Simulation summary

Crystal  Symmetry  System  Method  Remark  Result  lab value
orthorhombic AlB$_3$N$_4$  Pmm2, orthorhombic  -  PBE  -  computed minimum direct energy gap 2.650 eV  -
3R-NbSe$_2$  -  -  PBE+D3(BJ)  -  V/N 20.9 Å³ per atom  volume 21.62 Å³/atom (diffraction)
CoVSe4  Cmmm  -  PBE  -  computed energy gap 0.00 eV  -
tetragonal Mg$_4$ZnSe$_5$  I4/m, tetragonal  -  PBE  -  theoretical density 4.496 g/cm^3; mean nearest-neighbour (NN) spacing 2.717 Å; cell parameter a 8.667 Å; lattice parameter c 5.481 Å; average Se-site bond length (6 nearest neighbors) 2.741 Å  -
1T-HfS$_2$  -  +2% uniaxial strain along [1-100]  GW (G0W0 from LDA)  -  computed energy gap 1.86 eV  unstrained HfS2 (P-3m1): band gap 1.96 eV
orthorhombic Ge$_2$N$_2$O  Cmc2$_1$, orthorhombic  +1% biaxial strain in the (001) plane  PBE  -  first-shell Ge bond distance (max.) 1.866 Å; out-of-plane strain ε$_⊥$ for the (001) orientation -0.215 %  -
CaH12O6Br2  P321  -  LAK  -  directionally averaged hole effective mass (harmonic mean) 1.379 m₀  -
rhombohedral Ga$_3$ScO$_6$  R3, rhombohedral  -  PBEsol  -  V/N 10.2 Å³ per atom  -
GeS  -  sheet, +1% biaxial strain in its plane  PBEsol  -  computed energy gap 1.73 eV  -
rhombohedral Na$_5$Cl$_4$Br  R$\bar{3}$m, rhombohedral  -2.25% biaxial strain in the (0001) plane  PBEsol  -  V/N 22.1 Å³ per atom  -
tetragonal CsGaF$_4$  I$\bar{4}$m2, tetragonal  -  r2SCAN  -  V/N 19.8 Å³ per atom  -
tetragonal Ba$_3$ZrTi$_2$O$_9$  P4mm, tetragonal  at 5 GPa  vdW-DF2  -  computed energy gap 1.88 eV  -
orthorhombic TiV$_2$NbO$_8$  Immm, orthorhombic  +1.5% shear strain between [100] and [001]  PBEsol  -  net spin moment 0.25 μB per atom  -
tetragonal SbGaN$_2$  P$\bar{4}$m2, tetragonal  -  PBE  -  computed energy gap 0.00 eV  -
tetragonal CsRbPb$_2$Cl$_6$  P4/mmm, tetragonal  -  PET-MAD-S 1.6 (machine-learned potential)  -  formation energy per atom -1.75 eV per atom  -
rhombohedral Rb$_2$ZnSeSO$_6$  R$\bar{3}$m, rhombohedral  -  PBEsol  -  formation energy per atom -1.50 eV per atom  -
hexagonal TaNbC$_2$  P$\bar{6}$m2, hexagonal  P-6m2 order with 62% unlike pairs  PET-OMAD-S (machine-learned potential)  -  formation energy per atom -0.26 eV per atom  -
TiAlO3  #161  -  PET-OMat-S (machine-learned potential)  -  V/N 9.8 Å³ per atom  -
hexagonal HfSiC$_2$  P6$_3$mc, hexagonal  -  PBEsol  -  C$_{13}$ 124.9 GPa; C$_{33}$ 269.0 GPa; C$_{44}$ 29.55 GPa  -
tetragonal SnGeSi$_{14}$  P$\bar{4}$2m, tetragonal  +1.5% uniaxial strain along [001]  HSE06@PBE  -  computed minimum direct energy gap 0.823 eV  -
orthorhombic Au$_2$PbP$_2$  Cmcm, orthorhombic  -  PET-OMat-S (machine-learned potential)  -  V/N 21.7 Å³ per atom  volume 20.64 Å³/atom (diffraction)
rhombohedral KBe$_2$BO$_3$Cl$_2$  R32, rhombohedral  -  PBE  -  computed energy gap 5.67 eV  -
monoclinic ZrMoO$_5$  Pm, monoclinic  -  MACE-MPA-0 (machine-learned potential)  -  V/N 14.6 Å³ per atom  -
Ta2SSe3  R3m  -  SCAN  doubtful  N(E) within ~0.4 eV of E$_F$ 0.587 states/eV per atom  -
rhombohedral LiAuF$_6$  R$\bar{3}$, rhombohedral  -1.6% biaxial strain in the (0001) plane  HSE06@PBE  -  computed energy gap 4.41 eV  -
tetragonal Ti$_2$CrC$_2$N  I4mm, tetragonal  -  PBEsol  -  V/N 9.2 Å³ per atom  -
tetragonal ScMnNiGa$_2$  P4/nmm, tetragonal  -  PBE  -  maximum local spin moment 2.700 μ_B  -
tetragonal BaCaZr$_2$O$_6$  I$\bar{4}$2m, tetragonal  -  PBEsol  without LO-TO splitting  top zone-centre optical mode 783 1/cm  -
tetragonal ScBiO$_2$Te  I4mm, tetragonal  -3% biaxial strain in the (110) plane  PBEsol  -  V/N 17.1 Å³ per atom  -
tetragonal SbO$_2$  P4$_2$/mnm, tetragonal  -  PBE+D3  doubtful: it includes the strain energy of another functional's geometry  formation energy per atom -1.17 eV per atom  Sb2O4 (phase not stated): formation enthalpy -907.5 kJ/mol, or -1.568 eV/atom (298 K)
Mg4SnSiO8  F-43m  -1.5% biaxial strain in the (001) plane  PBE  -  theoretical density 4.184 g/cm^3; mean nearest-neighbour (NN) spacing 1.878 Å; shortest center-to-vertex distance in the Sn coordination polyhedron 1.952 Å; first-shell Sn bond distance (max.) 1.952 Å; out-of-plane strain ε$_⊥$ for the (001) orientation 1.505 %  -
trigonal Ga$_3$AlN$_3$As  P3m1, trigonal  -  PBE  -  V/N 14.2 Å³ per atom  -